Relaxed structures from a DFT study of SiGe (F-43m) with Be on 1.56% of the Ge sites (3.7×10²⁰ cm⁻³); ordered alloy, periodic array of neutral dopants, at the undoped r2SCAN lattice

They can include metastable forms, forms that only their symmetry keeps from distorting, and reference structures, such as a clean host or a free molecule. Many lattices were held, and may come from another functional.

A doped cell (1 Be, 63 Ge and 64 Si atoms), relaxed in r2SCAN on the undoped crystal's lattice:
128
Lattice="0 11.0936 11.0936 11.0936 0 11.0936 11.0936 11.0936 0" pbc="T T T"
Be 0 0 0
Ge 2.74 2.74 0.029
Ge 5.547 5.547 0.004
Ge 8.353 8.353 0.029
Si 1.282 1.282 1.282
Si 9.812 9.812 1.282
Si 4.15 4.15 1.378
Si 6.944 6.944 1.378
Ge 2.74 0.029 2.74
Ge 0.029 2.74 2.74
Ge 11.065 8.353 2.74
Ge 8.353 11.065 2.74
Ge 5.541 2.773 2.773
Ge 2.773 5.541 2.773
Ge 8.321 5.553 2.773
Ge 5.553 8.321 2.773
Si 4.15 1.378 4.15
Si 1.378 4.15 4.15
Si 9.715 6.944 4.15
Si 6.944 9.715 4.15
Si 12.479 9.708 4.139
Si 9.708 12.479 4.139
Si 6.935 4.159 4.159
Si 4.159 6.935 4.159
Ge 5.547 0.004 5.547
Ge 2.773 2.773 5.541
Ge 0.004 5.547 5.547
Ge 5.547 5.547 5.547
Ge 11.09 5.547 5.547
Ge 8.321 8.321 5.541
Ge 13.862 8.326 5.541
Ge 5.547 11.09 5.547
Ge 11.094 11.094 5.535
Ge 8.326 13.862 5.541
Ge 8.321 2.773 5.553
Ge 2.773 8.321 5.553
Si 6.944 1.378 6.944
Si 9.715 4.15 6.944
Si 4.159 4.159 6.935
Si 1.378 6.944 6.944
Si 6.935 6.935 6.935
Si 12.482 6.932 6.932
Si 4.15 9.715 6.944
Si 9.709 9.709 6.93
Si 15.255 9.705 6.932
Si 6.932 12.482 6.932
Si 12.479 12.479 6.93
Si 9.705 15.255 6.932
Ge 5.553 2.773 8.321
Ge 8.321 5.541 8.321
Ge 13.862 5.541 8.326
Ge 2.773 5.553 8.321
Ge 5.541 8.321 8.321
Ge 11.093 8.319 8.319
Ge 16.646 8.326 8.326
Ge 8.319 11.093 8.319
Ge 13.868 11.094 8.319
Ge 5.541 13.862 8.326
Ge 11.094 13.868 8.319
Ge 8.326 16.646 8.326
Ge 8.353 0.029 8.353
Ge 11.065 2.74 8.353
Ge 0.029 8.353 8.353
Ge 2.74 11.065 8.353
Si 6.944 4.15 9.715
Si 12.479 4.139 9.708
Si 4.15 6.944 9.715
Si 9.709 6.93 9.709
Si 15.255 6.932 9.705
Si 6.93 9.709 9.709
Si 12.481 9.706 9.706
Si 18.048 9.708 9.708
Si 4.139 12.479 9.708
Si 9.706 12.481 9.706
Si 15.258 12.479 9.709
Si 6.932 15.255 9.705
Si 12.479 15.258 9.709
Si 9.708 18.048 9.708
Si 9.812 1.282 9.812
Si 1.282 9.812 9.812
Ge 8.353 2.74 11.065
Ge 5.547 5.547 11.09
Ge 11.094 5.535 11.094
Ge 8.319 8.319 11.093
Ge 13.868 8.319 11.094
Ge 2.74 8.353 11.065
Ge 5.535 11.094 11.094
Ge 11.094 11.094 11.094
Ge 16.653 11.094 11.094
Ge 8.319 13.868 11.094
Ge 13.868 13.868 11.093
Ge 11.094 16.653 11.094
Si 9.708 4.139 12.479
Si 6.932 6.932 12.482
Si 12.479 6.93 12.479
Si 4.139 9.708 12.479
Si 9.706 9.706 12.481
Si 15.258 9.709 12.479
Si 6.93 12.479 12.479
Si 12.481 12.481 12.481
Si 18.048 12.479 12.479
Si 9.709 15.258 12.479
Si 15.255 15.255 12.482
Si 12.479 18.048 12.479
Ge 8.326 5.541 13.862
Ge 5.541 8.326 13.862
Ge 11.094 8.319 13.868
Ge 8.319 11.094 13.868
Ge 13.868 11.093 13.868
Ge 11.093 13.868 13.868
Ge 16.646 13.862 13.862
Ge 13.862 16.646 13.862
Si 9.705 6.932 15.255
Si 6.932 9.705 15.255
Si 12.479 9.709 15.258
Si 9.709 12.479 15.258
Si 15.255 12.482 15.255
Si 12.482 15.255 15.255
Si 18.029 15.252 15.252
Si 15.252 18.029 15.252
Ge 8.326 8.326 16.646
Ge 13.862 13.862 16.646
Ge 16.64 16.64 16.64
Ge 11.094 11.094 16.653
Si 9.708 9.708 18.048
Si 12.479 12.479 18.048
Si 15.252 15.252 18.029
Si 18.029 18.029 18.029
